Simulation summary

[MACE-MPA-0+D3(BJ) (machine-learned potential)] BaTiO₂S [No. 123], at 7.5 GPa: volume = 15.2 Å³ per atom
[PET-MAD-S 1.6 (machine-learned potential)] AlInN₂ [No. 129]: volume = 10.6 Å³ per atom
[GFN1-xTB (tight binding)] Pb₆CdZnSe₈ [No. 10], -1.5% biaxial strain in the (001) plane: volume = 25.1 Å³ per atom
[PET-OMat-S (machine-learned potential)] cubic SrSnO3 [Pm-3m]: volume = 13.9 Å³ per atom; vs experiment: SrSnO3 (Pnma): volume = 13.07 Å³/atom (diffraction)